Formula, Space group, Case, Method, Remark, Result, lab value
V2Mo2Al3, R-3m, -, r²SCAN+D3(BJ)+SOC, -, "near-Fermi-level density of states (DOS, window half-width ≈ 0.4 eV) 0.575 states/eV per atom", -
CsYbS2, P63/mmc, "Br substituting for S, 1 in 16", AM05, -, "near-Fermi-level density of states (DOS, window half-width ≈ 0.4 eV) 0.182 states/eV per atom", -
ZrNbSn₂Se₈, #6, -, rev-vdW-DF2, -, "near-Fermi-level density of states (DOS, window half-width ≈ 0.4 eV) 0.319 states/eV per atom", -
BaCu₄As₂, #166, "neutral missing copper atom (V_Cu) (13-fold site), 28 atoms per supercell", r²SCAN, -, "near-Fermi-level density of states (DOS, window half-width ≈ 0.4 eV) 0.260 states/eV per atom", -
Pt₄As₇N, #146, -, r²SCAN, -, "near-Fermi-level density of states (DOS, window half-width ≈ 0.4 eV) 0.147 states/eV per atom", -
Zr₄Ti₃N₇, #2, "molybdenum substituting for titanium (Mo_Ti) (site 2 of 2), 1 of 6 replaced", r²SCAN, -, "near-Fermi-level density of states (DOS, window half-width ≈ 0.4 eV) 0.361 states/eV per atom", -
MoP2, Cmc21, "Lu substituting for Mo, 1 in 12", r²SCAN, -, "near-Fermi-level density of states (DOS, window half-width ≈ 0.4 eV) 0.230 states/eV per atom", -
Ba₂Au₃InGa₄, #115, "neutral gallium on the gold site (Ga_Au) (5-fold site), 30 atoms per supercell", GGA-PBEsol, -, "near-Fermi-level density of states (DOS, window half-width ≈ 0.4 eV) 0.475 states/eV per atom", -
Au₅InGe, #123, "tin substituting for indium (Sn_In), 1 of 4 replaced", r²SCAN+SOC, -, "near-Fermi-level density of states (DOS, window half-width ≈ 0.4 eV) 0.314 states/eV per atom", -
ScCo₄Sb₂, #136, -, r²SCAN, -, "near-Fermi-level density of states (DOS, window half-width ≈ 0.4 eV) 0.648 states/eV per atom; degree of spin polarisation around EF -53.03 %; largest on-site spin moment 1.646 Bohr magnetons", -
MoRh₃Al₂, #123, "iron substituting for rhodium (Fe_Rh) (13-fold site), 1 of 12 replaced", r²SCAN+rVV10, -, "near-Fermi-level density of states (DOS, window half-width ≈ 0.4 eV) 0.334 states/eV per atom", -
A15 Ta3Au, Pm-3n, "Ir substituting for Au, 1 in 8", HSE, -, "near-Fermi-level density of states (DOS, window half-width ≈ 0.4 eV) 0.839 states/eV per atom", -
Fe3InSn2, Cmmm, -, r²SCAN, not the ground state, "near-Fermi-level density of states (DOS, window half-width ≈ 0.4 eV) 0.483 states/eV per atom; degree of spin polarisation around EF -30.76 %; Hill shear modulus 58.80 GPa; E_VRH 145.2 GPa; largest on-site spin moment 2.491 Bohr magnetons; νH 0.235", -
cubic copper(II) chromite, -, -, MS-B86bl, -, "near-Fermi-level density of states (DOS, window half-width ≈ 0.4 eV) 0.479 states/eV per atom; degree of spin polarisation around EF 99.47 %; largest on-site spin moment 2.730 Bohr magnetons", "CuCr2O4 (Fddd): ordered moment = 2.61 μB (for Cr, 2 K, neutron powder diffraction)"
MgSc2Al9, P4/mmm, "neutral Al-on-Sc antisite, 48-atom cell", HSE, -, "near-Fermi-level density of states (DOS, window half-width ≈ 0.4 eV) 0.315 states/eV per atom", -
YbRhIn₅, #123, "neutral missing rhodium atom (V_Rh), 28 atoms per supercell", r²SCAN, "doubtful: the average over energy may be far from the value at the Fermi level itself, and can even change the other way", "near-Fermi-level density of states (DOS, window half-width ≈ 0.4 eV) 1.317 states/eV per atom", -
MnCoO₄, #74, "chromium substituting for manganese (Cr_Mn), 1 of 4 replaced", GGA-PBEsol, -, "near-Fermi-level density of states (DOS, window half-width ≈ 0.4 eV) 0.724 states/eV per atom; degree of spin polarisation around EF -9.98 %; net magnetic moment of the simulation cell (spin only) 12.27 Bohr magnetons; largest on-site spin moment 2.480 Bohr magnetons", -
In₃AlPSb₃, #160, "bismuth substituting for antimony (Bi_Sb) (next to 1 Al and 3 In), doped with 8.33% bismuth", GGA-PBEsol, -, "near-Fermi-level density of states (DOS, window half-width ≈ 0.4 eV) 0.070 states/eV per atom", -
Y5Si3, P63/mcm, -, HSE, -, "near-Fermi-level density of states (DOS, window half-width ≈ 0.4 eV) 0.431 states/eV per atom", -
Mn₂Rh₉Cu, #123, "neutral missing rhodium atom (V_Rh) (site 3 of 4), 48 atoms per supercell", r²SCAN+rVV10, -, "near-Fermi-level density of states (DOS, window half-width ≈ 0.4 eV) 1.241 states/eV per atom; degree of spin polarisation around EF 32.18 %; largest on-site spin moment 3.840 Bohr magnetons", -
chrome carbide, #63, "antimony substituting for chromium (Sb_Cr) (site 1 of 2), 1 of 18 replaced", GGA-PBEsol, -, "near-Fermi-level density of states (DOS, window half-width ≈ 0.4 eV) 0.771 states/eV per atom", -
Ta2VN3, R32, -, r²SCAN, -, "near-Fermi-level density of states (DOS, window half-width ≈ 0.4 eV) 0.074 states/eV per atom; Hill shear modulus 250.4 GPa; E_VRH 607.9 GPa; E_mix (ref. TaN and VN, both P-6m2) 16.14 meV/atom; νH 0.214; isotropic aggregate VP 7.425 km s⁻¹", -
TiNb₅Mo₆, #71, "neutral titanium on the molybdenum site (Ti_Mo) (next to 7 Nb and 1 Ti), 24 atoms per supercell", HSEsol, -, "near-Fermi-level density of states (DOS, window half-width ≈ 0.4 eV) 0.766 states/eV per atom", -
Nb10Si7, P-31m, "Ga substituting for Si (6-fold site), 1 in 14", HISS, -, "near-Fermi-level density of states (DOS, window half-width ≈ 0.4 eV) 0.364 states/eV per atom", -
La2Pd3ZnSn4, C222, -, LDA, -, "near-Fermi-level density of states (DOS, window half-width ≈ 0.4 eV) 0.447 states/eV per atom", -
Ca2Ru2O7, I41/amd, "Se substituting for O (next to 4 Ca), 1 in 28", r²SCAN, -, "near-Fermi-level density of states (DOS, window half-width ≈ 0.4 eV) 0.547 states/eV per atom", -
Ti8Ta2Rh, P-1, "Nb substituting for Ti (next to 1 Rh, 1 Ta and 9 Ti), 1 in 24", HSE, -, "near-Fermi-level density of states (DOS, window half-width ≈ 0.4 eV) 0.754 states/eV per atom", -
TaNb₆In, #200, "neutral niobium on the tantalum site (Nb_Ta), 32 atoms per supercell", GGA-PBEsol, -, "near-Fermi-level density of states (DOS, window half-width ≈ 0.4 eV) 0.955 states/eV per atom", -
SrAg₂Zn, #160, "neutral silver interstitial (Agᵢ), 32 atoms per supercell", HSE, -, "near-Fermi-level density of states (DOS, window half-width ≈ 0.4 eV) 0.370 states/eV per atom", -
Ir₃Ni₅Si₈, #8, "palladium substituting for iridium (Pd_Ir) (6-fold site), 1 of 6 replaced", GGA-PBEsol, -, "near-Fermi-level density of states (DOS, window half-width ≈ 0.4 eV) 0.249 states/eV per atom", -
TiTaC2, P-3m1, -, r²SCAN, -, "near-Fermi-level density of states (DOS, window half-width ≈ 0.4 eV) 0.250 states/eV per atom", -
UCo₃, #12, -, HSE, -, "near-Fermi-level density of states (DOS, window half-width ≈ 0.4 eV) 0.760 states/eV per atom", -